Simulation summary

- InSc2N3 (Immm): DFT (PBE) elastic Debye temperature 655.8 K
- Cu2Ba2CS (P-6m2): DFT (r2SCAN) calculated band gap 0.00 eV
- AlLaSrO4 (I4mm): HSE06@PBE calculated band gap 4.99 eV
- Bi4NO4I (C2/m): DFT (PBEsol) volume 18.5 Å³ per atom
- Hf4Zr2CN5 (Cm): MACE-MPA-0 (machine-learned potential) volume 11.9 Å³ per atom
- GaAlBi2 (P3m1): DFT (r2SCAN) elastic constant C33 94.88 GPa, elastic constant C44 20.08 GPa, Poisson's ratio (Hill average) 0.261, longitudinal speed of sound in a polycrystal 3.400 km/s, transverse speed of sound in a polycrystal 1.934 km/s, elastic Debye temperature 201.3 K
- HgK4As2 (R-3m): DFT (LDA) volume 34.9 Å³ per atom; vs measured: volume = 37.93 Å³/atom (diffraction)
- MoZrS4 (P-6m2): r2SCAN+rVV10 (remark: doubtful) density of states within about 0.2 eV of the Fermi level 0.156 states/eV per atom
- Ti2WHfO8 (Imm2), -2.4% [010] uniaxial strain, lateral dimensions fixed: DFT (r2SCAN) mean distance to the nearest neighbour 1.968 Å, shortest distance from Ti to its first shell of neighbours 1.957 Å, longest distance from Ti to its first shell of neighbours 1.989 Å
- SnNiCoSi (P4mm), -1% isotropic strain within the (001) plane: DFT (PBE) mean Fermi velocity 3.199 10⁵ m/s
- theta-Al2O3, -1.5% isotropic strain within the (001) plane: DFT (PBEsol) calculated band gap 4.70 eV; vs measured: unstrained Al2O3 (θ, C2/m): band gap = 7.4 eV
- HfTaNb2N4 (R-3m): AM05 (remark: doubtful: it includes the strain energy of another functional's geometry) formation energy -1.26 eV per atom
- ordered W0.75Mo0.25Si2 (C2/m), P = 8 GPa: SevenNet-0 (machine-learned potential) volume 13.2 Å³ per atom
- ordered Mn3Al0.5Ga0.5C (Fm-3m), [111] axis strained uniaxially by -1.6%: DFT (PBE) magnetic moment 0.78 μB per atom
- CsKMgTe2 (P-4m2): DFT (PBEsol) (remark: without LO-TO splitting) highest zone-center phonon 226 cm⁻¹
- GeSb2S4, sheet, +0.5% biaxial strain in its plane: DFT (PBEsol) (remark: doubtful) electron affinity 5.06 eV
- NaCl-type HfC: DFT (PBE) volume 12.5 Å³ per atom
- As2Te3, sheet: HSE06@PBE calculated band gap 1.02 eV
- CaLiF3 (Cmcm): HSE06@PBE calculated band gap 8.78 eV
- MoTi2Se6 (C2/m): HSEsol calculated band gap 0.00 eV
- MoHfN2 (P4/mmm), using the HfZrN2 cell parameters: DFT (r2SCAN) (remark: without LO-TO splitting) highest zone-center phonon 424 cm⁻¹
- Au3CuSn4 (P-3m1), -1% isotropic strain within the (0001) plane: DFT (PBE) volume 22.3 Å³ per atom
- Li2TaNbO6 (C2), -0.5% uniaxial strain along [001]: HSE06@PBE calculated smallest direct gap 5.766 eV
- SnCdCa2Cl8 (P4mm), P = 1.5 GPa: SevenNet-0+D3(BJ) (machine-learned potential) volume 25.5 Å³ per atom
- ordered InTe0.5Se0.25S0.25 (P3m1), +1.5% isotropic strain within the (0001) plane: vdW-DF-C09 energy relative to the unstrained cell 2.613 meV/atom, mean in-plane stress, positive in tension 0.878 GPa
- WTiZrN3 (P3m1): DFT (PBEsol) volume 10.3 Å³ per atom
- ordered Ge0.5Sn0.5Se (Pma2): vdW-DF-cx calculated smallest direct gap 0.564 eV
- AgVP2 (R-3m): PET-OMat-S (machine-learned potential) lowest optical phonon at the zone centre (negative if imaginary) -55.17 cm⁻¹
- Au3In (Pm-3m): DFT (r2SCAN) density of states within about 0.2 eV of the Fermi level 0.291 states/eV per atom
- Sb2B3N5 (R3m), [0001] axis strained uniaxially by -1%: DFT (PBEsol) density of states within about 0.2 eV of the Fermi level 0.261 states/eV per atom, energy relative to the unstrained cell 1.030 meV/atom, uniaxial stress, positive in tension -3.721 GPa
- FeS (P4/nmm): DFT (LDA) density of states within about 0.2 eV of the Fermi level 0.535 states/eV per atom, mean Fermi velocity 3.098 10⁵ m/s
- GeSb2Se2Te2, 2D sheet, +1.2% in-plane biaxial strain: DFT (r2SCAN) (remark: doubtful) ionization energy 4.50 eV